Crystal & Space group & System & Theory & Remark & Result & experiment \\
\hline
C8H12Se4 & P-1 & - & DFT-LDA & - & calculated energy gap 1.01 eV & - \\
Tl3AsS3 & R3m & +0.8% biaxial strain in the (0001) plane & DFT (PBEsol) & without LO-TO splitting & highest phonon wavenumber at q = 0 (without LO–TO splitting) 343 cm-1 & unstrained Tl3AsS3 (R3m): highest zone-centre phonon = 357 cm⁻¹ (powder, 77 K, infrared absorption) \\
CuHgScTe3 & Cm & - & r2SCAN meta-GGA & - & modulus of rigidity (Hill average) 10.88 GPa; VRH-averaged elastic modulus E 30.22 GPa; ν_VRH 0.389; v_L (polycrystal) 3.160 km s⁻¹; polycrystalline transverse sound velocity 1.347 km s⁻¹ & - \\
Co4Cu3Ni & Immm & - & PBEsol+DMFT & - & largest local d moment surviving at long times in the paramagnet 1.310 μB; largest equal-time local magnetic moment of any d shell 1.740 μB; mass enhancement m*/m 3.738 & - \\
Rh2CoIn & I4/mmm & - & AM05 & doubtful: it includes the strain energy of another functional's geometry & ΔH_f -0.04 eV/atom & - \\
SrMgSSe & R3m & - & MACE-MPA-0 (machine-learned potential) & - & atomic volume 24.3 Å^3/atom & - \\
Fe5CoGa2 & Pbam & -1% uniaxial deformation along [100] & DFT (PBEsol) & - & first-shell Fe bond distance (max.) 2.584 Å; ⟨ε_⊥⟩ 0.363 % & - \\
GaBi & P2/m & - & DFT (PBEsol) & - & atomic volume 25.2 Å^3/atom & - \\